First-principles data

CoCu in Amm2; DFT (PBEsol); Debye temperature derived from elastic moduli: 416.1 K
Mg4ZnS4Te in I-4; DFT (PBEsol) (remark: without LO-TO splitting); highest-frequency Γ mode without LO–TO splitting: 342 cm^-1
ordered Y2In1.5Ga0.5Se in Pm; DFT (PBEsol); aggregate compressional wave velocity VP: 4.368 km s⁻¹; aggregate shear-wave velocity VS: 2.474 km s⁻¹; Debye temperature derived from elastic moduli: 284.0 K
LaGaTeSe in Pmc21; PET-OMat-S (machine-learned potential); G_VRH: 31.40 GPa; Hill Young's modulus EH: 78.34 GPa; max. Γ phonon freq. (computed cell): 187.0 cm^-1; formation energy referenced to the Pmc21 phases of LaGaSe2 and LaGaTe2: -1.302 meV atom⁻¹; ν (Hill average): 0.247; aggregate compressional wave velocity VP: 3.848 km s⁻¹
GeSi5 in Imm2; DFT (r2SCAN) (remark: without LO-TO splitting); highest-frequency Γ mode without LO–TO splitting: 509 cm^-1
ordered Sc0.5Al0.5N in R-3m, at a pressure of 16 GPa; hybrid DFT (HSE06); calculated band gap Eg: 1.73 eV
MgZn3TeS2Se in Amm2; DFT (PBEsol) (remark: doubtful); static εr: 10.0
Hf2Sn in I4/mmm; PET-OMAD-S (machine-learned potential) (remark: without LO-TO splitting); highest-frequency Γ mode without LO–TO splitting: 154 cm^-1
AuAl in P-6m2; DFT (r2SCAN); unit cell dimension a: 3.913 Å; lattice constant c: 2.802 Å; ρ: 10.01 g/cm^3; average distance from each atom to its closest neighbor: 2.658 Å [observed: AuAl (distorted MnP (B31) type, P21/m): density = 11 g/cm³ (X-ray density, Guinier X-ray diffraction)]
Cr3Si in Fm-3m, +1.6% uniaxial strain along [001]; DFT (PBEsol); total magnetic moment per atom: 0.23 μ_B/atom
BaCuBSe3 in C2/m, at a pressure of 6 GPa; MACE-MPA-0 (machine-learned potential); V/N: 21.9 A^3/atom
aluminum nitride (AlN) in F-43m, at a pressure of 6 GPa; DFT (PBEsol); V/N: 10.2 A^3/atom [observed: AlN (P63mc) at ambient pressure: volume = 10.43 Å³/atom (diffraction)]
In2Al5As6Sb in R3m; DFT-LDA; E_form: -0.34 eV atom⁻¹
ZnAsP in Cm; DFT (r2SCAN); E_form: 0.22 eV atom⁻¹
BaSrO4 in Cmmm; DFT (r2SCAN); V/N: 15.4 A^3/atom
titanium nitride (TiN) in F-43m; MEAM (force field); V/N: 9.0 A^3/atom [observed: TiN (Fm-3m): volume = 9.51 Å³/atom (diffraction)]
Sc4PdHg in P4/mmm; DFT (PBEsol); elastic tensor component C33: 101.7 GPa; elastic tensor component C44: 52.89 GPa; ν (Hill average): 0.308; aggregate compressional wave velocity VP: 4.409 km s⁻¹; aggregate shear-wave velocity VS: 2.324 km s⁻¹; Debye temperature derived from elastic moduli: 280.9 K
In6Te3Se2S in P1; r2SCAN+D3(BJ); hole conductivity effective mass (directional harmonic mean): 0.287 m0; max. Γ phonon freq. (computed cell): 257.4 cm^-1; formation energy referenced to the Cm phases of In2TeSe and In2TeS: -0.182 meV atom⁻¹
Ga2SeTe2 in Cc, -1% biaxial strain in the (010) plane; MACE-MPA-0 (machine-learned potential); E_strained − E_unstrained: 0.995 meV atom⁻¹; average in-plane stress (tensile positive): -0.525 GPa
RuCo2Al3 in P4/mmm; DFT-LDA; V/N: 11.7 A^3/atom
CuBiO2 in C2/m; DFT-LDA; E_form: -0.87 eV atom⁻¹
AlB2P2Sb in P3m1; WC; calculated band gap Eg: 0.34 eV
Cs3RbLi2P2 in Pm; PET-MAD-S 1.6 (machine-learned potential); G_VRH: 6.37 GPa; Hill Young's modulus EH: 16.95 GPa; ν (Hill average): 0.331; aggregate compressional wave velocity VP: 2.726 km s⁻¹; aggregate shear-wave velocity VS: 1.369 km s⁻¹; Debye temperature derived from elastic moduli: 140.8 K
ScPd2Zn3 in P4mm; DFT (PBEsol) (remark: without LO-TO splitting); highest-frequency Γ mode without LO–TO splitting: 239 cm^-1
HfCuNiAl in F-43m, in the HfPdNiAl lattice; DFT (PBEsol); near-Fermi-level density of states (DOS, window half-width ≈ 0.2 eV): 0.469 states/eV per atom; mean magnitude of the group velocity on the Fermi surface: 4.123 10⁵ m/s; maximum local spin moment: 0.000 Bohr magnetons; Drude plasma energy ħω_p averaged over directions: 3.869 eV; orientation-averaged ρλ product: 15.10 10⁻¹⁶ Ω m²
ordered Cs0.5Na0.5C in Pmmn; PET-OMat-S (machine-learned potential); E_form: 0.18 eV atom⁻¹
RuIn3 in P42/mnm; optB88-vdW (remark: doubtful: it includes the strain energy of another functional's geometry); E_form: -0.09 eV atom⁻¹
cubic sodium antimonide, uniaxial strain ε = -1% along [001]; MACE-MPA-0 (machine-learned potential); V/N: 26.2 A^3/atom [observed: unstrained Na3Sb (P63/mmc): volume = 29.48 Å³/atom (diffraction)]
ordered MoSi0.5Ge0.5 in Amm2; optB88-vdW; V/N: 15.4 A^3/atom
Ni2CuIn in P4/mmm; r2SCAN+rVV10; V/N: 12.7 A^3/atom
YScC in P2/m; DFT (r2SCAN); near-Fermi-level density of states (DOS, window half-width ≈ 0.2 eV): 0.763 states/eV per atom
Mg3Sr in Fm-3m; DFT-LDA; V/N: 26.4 A^3/atom